Computed values

crystal  symmetry  system  measured  method  remark  result
Ti₃ZnC₂ MAX phase  -  -  -  DFT (PBEsol)  -  resistivity at 300 K 24.6 μΩ cm
KNaMgSiS4  I222  -  -  HSE06 hybrid DFT  doubtful: it includes the strain energy of another functional's geometry  energy of mixing from Na2MgSiS4 and K2MgSiS4 in the I-42m structure 7.166 meV/atom
YKSe2  P-3m1  -  -  r2SCAN meta-GGA  without LO-TO splitting  top optical phonon 221 cm⁻¹
cubic trivanadium silicide  -  under uniaxial strain of -1% in the [110] direction  -  r2SCAN meta-GGA  -  density of states within about 0.2 eV of the Fermi level 1.398 states/eV per atom; energy relative to the unstrained cell -0.310 meV/atom; uniaxial stress, positive in tension -0.927 GPa
K₃O₄F  I4/mmm  -  -  HSEsol  -  volume 16.6 Å³ per atom
Pt₄GaGe  P4/mmm  -  -  DFT (PBEsol)  -  volume 16.2 Å³ per atom
ZrMoCN  P-6  -  -  BEEF-vdW  -  volume 12.3 Å³ per atom
CaAgCuSi₂  I4̄m2  at a pressure of 1.5 GPa  -  r2SCAN+SOC  -  volume 17.3 Å³ per atom
ErPtBi  F-43m  -  -  r2SCAN meta-GGA  -  largest spin moment on one atom 2.841 μB
CdY2O4  Cmcm  -  -  r2SCAN+D3(BJ)  -  static permittivity 26.8
Ba2SeH2  P-3m1  at 2 GPa  -  r2SCAN meta-GGA  -  lattice constant a 4.502 Å; lattice constant c 7.405 Å; density 4.543 g/cm³; mean distance to the nearest neighbour 2.779 Å; shortest distance from Ba to its first shell of neighbours 2.665 Å; longest distance from Ba to its first shell of neighbours 2.747 Å
HgCdSSe  R3m  -  -  PET-MAD-S 1.6 (machine-learned potential)  -  lowest optical phonon at the zone centre (negative if imaginary) 27.33 cm⁻¹; mean lattice thermal conductivity at 300 K 1.183 W/(m K); lattice thermal conductivity across the c axis at 300 K 1.319 W/(m K); lattice thermal conductivity along the c axis at 300 K 0.911 W/(m K); mean lattice thermal conductivity at 300 K with a single isotope of each element 1.191 W/(m K)
CuInSSe  I2₁2₁2₁  -  -  B3PW91  -  volume 23.3 Å³ per atom
Au2Ag3  R-3m  -  -  HSE06 hybrid DFT  -  energy of formation -0.03 eV per atom
Mg3CdO4  Cmmm  -  -  r2SCAN meta-GGA  -  mean electronic relative permittivity 3.541; long-wavelength refractive index (mean over directions) 1.882
Si4S7O  P1  -  -  HSE06+BSE  -  binding energy of the lowest direct exciton 0.610 eV; refractive index at 589 nm with excitons 2.385
ZrHfAlC  P3̄m1  constrained to the ZrNbAlC lattice  -  DFT (PBEsol)  -  resistivity at 300 K 15.9 μΩ cm
SrGdO₄  Cm  -  -  DFT (PBEsol)  -  volume 14.7 Å³ per atom
Rb2TaMnF6  Fm-3m  -  -  HSE06 hybrid DFT  without LO-TO splitting  top optical phonon 504 cm⁻¹
Fe₇Ga  I4/mmm  -  -  DFT (PBEsol)  without LO-TO splitting  top optical phonon 301 cm⁻¹
Cs2Na3LiP2  Pm  -  -  DFT-LDA  -  mean electron mass 0.15 electron masses
CsKLiP  R3m  -  -  N12-SX  -  computed band gap 0.19 eV
LiRbK₂OI₂  I4mm  -  -  SCAN+rVV10  doubtful  hole mass (harmonic mean over directions) 1.722 m_e
rhombohedral Al4C3  R-3m  -  volume = 11.42 Å³/atom (diffraction)  r2SCAN+D3(BJ)-ATM  -  volume 11.4 Å³ per atom